Computed values

Compound	Symmetry	Case	Theory	Remark	Result	measured
B3Sb2As	Imm2	-0.75% biaxial strain in the (001) plane	PBEsol	without LO-TO splitting	highest-frequency Γ mode without LO–TO splitting 680 cm-1	-
orthorhombic Pt2AgZn	Pmmm	(100) plane strained biaxially by +1%	optB88-vdW	-	calculated VBM–CBM gap 0.00 eV	-
Bi2Te3	-	isolated sheet, in-plane strain: +1%, biaxial	PBE	-	calculated VBM–CBM gap 0.85 eV	-
Ba2TiSnO6	P4/mmm	-2.4% uniaxial strain along [001]	r2SCAN	-	unit cell dimension a 5.780 Å; c-axis lattice parameter 3.981 Å; mass per unit volume 6.708 g/cc; ⟨dNN⟩ 2.164 Å; d_min(Ti–first shell) 1.990 Å; distance from Ti to its farthest first-shell neighbor 1.993 Å	-
rhombohedral SbYS3	R3c	external pressure of 0.5 GPa	PBEsol	-	unit cell dimension a 6.907 Å; c-axis lattice parameter 18.02 Å; mass per unit volume 4.105 g/cc; ⟨dNN⟩ 2.662 Å; mean bond length between the Y site and its 6 nearest neighbours 2.717 Å	-
trigonal TiAgAl	P3m1	-	EAM (force field)	-	B0 86 GPa	-
trigonal TiO2	P3221	(0001) plane strained biaxially by -0.8%	PBE0	-	calculated direct gap Eg,dir 5.724 eV	unstrained TiO2 (anatase, I41/amd): smallest direct gap 3.5 eV
K5LiSe3	P-62m	-	MS2	-	CBM effective mass 0.34 m₀	-
orthorhombic Si2P2O	Cmc21	(001) plane strained biaxially by +2%	HSE06	-	calculated direct gap Eg,dir 2.701 eV	-
VSnSe4	-	sheet	optB86b-vdW	-	E_vac − EF 5.65 eV	-
trigonal Cd3Zn3S5Se	P3m1	-	MACE-MPA-0 (machine-learned potential)	-	lowest optical phonon frequency at Γ (imaginary shown as negative) 26.24 cm-1	-
wurtzite InN	P63mc	(11-20) plane strained biaxially by -2.25%	GFN1-xTB (tight binding)	-	lowest optical phonon frequency at Γ (imaginary shown as negative) 65.83 cm-1	-
GeSiO4	P1	P1 order with 50% unlike pairs	LDA	doubtful: it includes the strain energy of another functional's geometry	total energy with respect to the C2 configuration with 75% unlike-atom pairs -4.465 meV/atom	-
Ge2Si2C	R3m	-1% biaxial strain in the (0001) plane	PBEsol	-	near-Fermi-level density of states (DOS, window half-width ≈ 0.2 eV) 0.175 states/eV per atom; mean in-plane stress σ∥ (positive = tensile) -1.919 GPa	-
GeSb2Se2Te2	-	isolated sheet	rVV10	doubtful	electron affinity 5.61 eV	-
tetragonal Si2GeSn	P-4m2	ε_[110] = -0.8%, uniaxial	PET-OMAD-S (machine-learned potential)	-	E_strained − E_unstrained 0.310 meV/atom; σ (uniaxial, tension positive) -0.520 GPa	-
monoclinic RuNbO4	P21/c	-	LAK	-	highest spin magnetic moment among all atomic sites 0.853 Bohr magnetons	-
orthorhombic HfO2	Pca21	-	MACE-MPA-0 (machine-learned potential)	-	E − E_fluorite -48.26 meV/atom	-
rhombohedral PdNiSi4	R-3m	external pressure of 2.5 GPa	PBE	-	atomic volume 14.7 Å^3/atom	-
HgTe	F-43m	+0.8% uniaxial strain along [110]	PBE	-	atomic volume 37.0 Å^3/atom	unstrained HgTe (F-43m): volume 33.85 Å³/atom (diffraction)
monoclinic LiAsSe2	Cm	-	HSE06@PBE	-	calculated direct gap Eg,dir 0.847 eV	LiAsSe2 (Cc): band gap 1.06 eV (powder)
monoclinic Ga4Al2Sb2PN3	Pm	ε_[001] = +2.4%, uniaxial	LDA	-	calculated VBM–CBM gap 0.00 eV	-
PtCoSi2	Pmn21	-	PBEsol	-	mass per unit volume 9.718 g/cc; ⟨dNN⟩ 2.324 Å; unit cell dimension a 3.425 Å; length of lattice vector b 5.256 Å; c-axis lattice parameter 5.888 Å; mean bond length between the Co site and its 10 nearest neighbours 2.559 Å	-
orthorhombic Sn2ZrTiO6	Pmm2	ε_[010] = +3%, uniaxial	HSE06	-	calculated VBM–CBM gap 2.33 eV	-
tetragonal VNbO4	I-4m2	collinear AFM, moments changing sign from one (101) plane to the next	HSEsol	-	net magnetization 0.00 μ_B/atom	-
rhombohedral PbTiCl6	R3	-	PBE+D3(BJ)	-	heat of formation -1.50 eV/atom	-
2H-ScCuO2	P63/mmc	+1.2% biaxial strain in the (10-10) plane	PET-OMat-S+D3(BJ) (machine-learned potential)	-	E_strained − E_unstrained 3.661 meV/atom; mean in-plane stress σ∥ (positive = tensile) 3.791 GPa	-
tetragonal Pt5HgP	P4/mmm	-	WC	-	near-Fermi-level density of states (DOS, window half-width ≈ 0.2 eV) 0.453 states/eV per atom	-
rhombohedral NbV2MoO6	R3	-	PBEsol	doubtful	highest spin magnetic moment among all atomic sites 1.572 Bohr magnetons	-
B20 MnSi	P213	-1.6% uniaxial strain along [111]	LDA	doubtful	near-Fermi-level density of states (DOS, window half-width ≈ 0.2 eV) 0.976 states/eV per atom	-
rhombohedral Hf5CN4	R-3m	-	SevenNet-l3i5 (machine-learned potential)	without LO-TO splitting	highest-frequency Γ mode without LO–TO splitting 582 cm-1	-
rhombohedral CoAl	R-3m	-	PBE	-	net magnetization 0.32 μ_B/atom	-